Calculated properties

- PtCu5Al2 (R-3m), under an applied pressure of 2 GPa: r2SCAN unit cell dimension a 4.125 Å, unit-cell edge length c 20.25 Å, crystal density 9.461 g/cm^3, mean NN distance 2.464 Å, shortest Al–X distance (X in the first shell) 2.466 Å, maximum first-shell Al–neighbour separation r_max 2.966 Å
- ordered Ta0.5Nb0.5Ir (P4/mmm): PBE average DOS within approximately ±0.2 eV of the Fermi level 0.774 states/eV per atom
- TiW2NbS8 (P3m1), (0001) biaxial strain, ε = -2%: PBE+D3(BJ) unit cell dimension a 3.157 Å, unit-cell edge length c 24.03 Å, crystal density 6.124 g/cm^3, mean NN distance 2.409 Å, shortest S–X distance (X in the first shell) 2.384 Å, maximum first-shell S–neighbour separation r_max 2.438 Å
- MgSn3O4 (Cm), keeping the MgZn3O4 lattice: r2SCAN calculated Eg 0.00 eV
- HgSnSTe (P4/mmm), under an applied pressure of 4 GPa: HSE06 calculated Eg 0.00 eV
- Mn3Co3Al2N2 (Pmmm): PBEsol E_f -0.41 eV per atom
- ordered AlAs0.4Sb0.6 (I-4m2), (001) biaxial strain, ε = +1%: SevenNet-l3i5 (machine-learned potential) (remark: without LO-TO splitting) highest-frequency Γ mode without LO–TO splitting 325 cm⁻¹
- Sc3TiN4 (Pm-3m): SevenNet-0 (machine-learned potential) bulk modulus B0 207 GPa
- ZrTi2VSi4 (Pmm2), at 8 GPa: PBE calculated Eg 0.00 eV
- Sn2S3O12 (R-3), (0001) biaxial strain, ε = -1%: HSE06@PBE calculated min. direct gap 4.257 eV
- ordered CdS0.4Se0.4Te0.2 (I-4m2), uniaxial strain ε = -4.5% along [001]: Stillinger-Weber (force field) cell volume per atom 27.2 Å3/atom
- InGaTe2 (I222), +0.75% uniaxial strain along [100]: PBE unit cell dimension a 7.038 Å, unit-cell parameter b 8.354 Å, unit-cell edge length c 8.444 Å, crystal density 5.883 g/cm^3, mean NN distance 2.911 Å, shortest Ga–X distance (X in the first shell) 2.692 Å
- RuNi3Si8 (P4/mmm): LDA cell volume per atom 13.2 Å3/atom
- ScB2N3 (R32): LDA (remark: doubtful: it includes the strain energy of another functional's geometry) E_f -1.18 eV per atom
- Ag2Se (Fm-3m), (001) biaxial strain, ε = -2.4%: PBE calculated Eg 0.00 eV [experiment: unstrained Ag2Se (β): band gap = 0.07 eV]
- WTeO6 (P4/mbm): PBE me* 0.42 m_e
- RuBiO3 (Pm-3m): LAK (remark: doubtful: it includes the strain energy of another functional's geometry) E_f -0.91 eV per atom
- alpha-quartz GeO2 (P3221), +2.4% biaxial strain in the (0001) plane: PET-OMat-S (machine-learned potential) E_strain 3.421 meV per atom, ⟨σ∥⟩ (tension positive) 1.555 GPa
- β-FeB (Pnma), +2.25% uniaxial strain along [010], other dimensions held: PBE average DOS within approximately ±0.2 eV of the Fermi level 0.824 states/eV per atom, spin polarization P close to the Fermi level -70.26 %, largest single-site spin moment (m_max) 1.244 μ_B, tension-positive uniaxial stress 9.339 GPa [experiment: unstrained FeB (Pnma): ordered moment = 1.1 μB (for Fe, 4 K, magnetisation)]
- cubic perovskite CsCdF3 (Pm-3m), -1.6% biaxial strain in the (001) plane: LDA me* 0.38 m_e
- cubic Laves phase SrPd2 (Fd-3m): r2SCAN average DOS within approximately ±0.2 eV of the Fermi level 0.357 states/eV per atom
- Na6Fe2O5 (P42/mnm): PBE+U total magnetic moment per atom 0.00 μB/atom
- Ta2NbSbO10 (Pm), uniaxial strain ε = +1% along [100]: PBE E_strain 1.326 meV per atom, tension-positive uniaxial stress 3.206 GPa
- WGe (P213): PBEsol crystal density 14.01 g/cm^3, mean NN distance 2.488 Å, unit cell dimension a 4.954 Å, ⟨dNN⟩ (W site, 13-fold coordination) 2.834 Å